First-principles data

With DFT-LDA, we obtain for wurtzite AlN in P63mc a volume of 10 Å³/atom. In experiments on AlN (P63mc), the volume is 10.43 Å³/atom (diffraction).